MoO3-II in P21/m, +1.6% uniaxial strain along [010]
functional: GW (G₀W₀@PBE)
calculated direct band gap: 3.903 eV
lab value: MoO3 (orthorhombic alpha-MoO3, Pnma): smallest direct gap 3.2 eV (nanostructure, diffuse reflectance spectroscopy)

AuBr in I41/amd, at 6 GPa
functional: HSE
calculated direct band gap: 1.231 eV

GeSiO4 in P-421m, on the lattice of SnSiO4
functional: DFT-LDA
calculated direct band gap: 1.346 eV

ordered Ga0.5Al0.5Sb in Cm, #8, shear strain of +2.25% between the [100] and [010] directions
functional: RPBE
calculated direct band gap: 0.507 eV

CaMgPt3O8 in R3m
functional: PBE0@PBE
calculated direct band gap: 3.884 eV

Ga2Al2GeO8 in Cm, +0.8% biaxial strain in the (001) plane
functional: GGA-PBE
calculated direct band gap: 2.650 eV

thenardite (Na2SO4) in Fddd, +3% biaxial strain in the (001) plane, other dimensions held
functional: HSE06@PBE
calculated direct band gap: 6.864 eV

ordered Cd0.5Zn0.5S in P3m1, #156
functional: GGA-PBEsol
calculated direct band gap: 1.251 eV

ordered AlP0.5Sb0.5 in R3m, #160
functional: GW (G₀W₀@PBEsol)
calculated direct band gap: 1.131 eV

Sc3Si2N3O4 in I-4m2, #119, at a pressure of 10 GPa
functional: PBE0
calculated direct band gap: 4.327 eV

cubic cesium hexafluoroaluminate, uniaxially strained by +2% along [111], zero transverse strain
functional: HSE
calculated direct band gap: 8.589 eV

zinc silicate-II, under biaxial strain of -3% in the (001) plane
functional: HSE06@PBE
calculated direct band gap: 4.610 eV
lab value: unstrained Zn2SiO4 (willemite, R-3): band gap 5.4 eV

ordered Ge0.25Si0.75O2 in P3, #143, under biaxial strain of -2% in the (11-20) plane
functional: PW91
calculated direct band gap: 5.070 eV

ordered Ga0.125Al0.875As0.5Sb0.5 in Cm, #8, under biaxial strain of -1.5% in the (100) plane
functional: HSE06@PBE
calculated direct band gap: 1.189 eV

α-GeTe in R3m, +1.5% biaxial strain in the (0001) plane
functional: HSE06@PBE
calculated direct band gap: 1.044 eV

gold(I) iodide in P42/ncm, #138, (001) biaxial strain, ε∥ = +4.5%, ε⊥ = 0
functional: PBE0
calculated direct band gap: 3.350 eV

YIn3N4 in Pm-3m, #221
functional: rSCAN
remark: doubtful: the gap is so narrow that the bands may be crossed or inverted
calculated direct band gap: 0.347 eV

W2MoS6 in P3m1, +3% biaxial strain in the (0001) plane, other dimensions held
functional: rVV10
calculated direct band gap: 1.124 eV

ordered LiInSi0.5Ge1.5O6 in P1, #1
functional: PBE0
calculated direct band gap: 5.356 eV

BiYO2Te in I4mm, #107
functional: HSE06@PBE
calculated direct band gap: 2.264 eV

MgCdZnTe3 in P3m1, #156
functional: HSE06@PBE
calculated direct band gap: 1.683 eV

GeSi11 in Cm, #8
functional: HSE06@PBE
calculated direct band gap: 1.202 eV

HfTiO4 in Pc
functional: GW (G₀W₀@PBE)
calculated direct band gap: 4.903 eV

Mg4TiSnO8 in F-43m
functional: HSE
calculated direct band gap: 4.781 eV

red mercuric iodide, under biaxial strain of -1.2% in the (001) plane
functional: LDA (VWN)
calculated direct band gap: 0.897 eV
lab value: unstrained HgI2 (tetragonal, P42/nmc): band gap 2.15 eV

InAlO3 in R3c, #161
functional: GW (G₀W₀@PBE)
calculated direct band gap: 4.106 eV

ordered InGa0.5Al0.5O3 in Cm, #8, (001) biaxial strain, ε∥ = -3%, ε⊥ = 0
functional: GGA-PBEsol
calculated direct band gap: 2.044 eV

Mg5ZnO6 in C2/m, #12, shear strain of +4.5% between the [001] and [010] directions
functional: HSE06@PBE
calculated direct band gap: 5.710 eV

cuprite (cuprous oxide), at a pressure of 6 GPa
functional: GGA-PBEsol
calculated direct band gap: 0.655 eV
lab value: Cu2O (Pn-3m) at ambient pressure: band gap 2.0 eV (0 K)

GeBiSb3Te7 in P3m1
functional: PBE0@PBE
remark: doubtful: the step to a band edge, which was taken from another method's bands, may not hold here
calculated direct band gap: 0.816 eV

ordered Hf0.5Zr0.5O2 in P-4m2, #115
functional: GW (G₀W₀@LDA)
calculated direct band gap: 6.158 eV

CsSnIBr2 in P4/mmm, +2% uniaxial strain along [110]
functional: DFT-LDA
calculated direct band gap: 0.358 eV
lab value: unstrained CsSnIBr2 (alloy, Pm-3m): band gap 1.65 eV (optical absorption onset)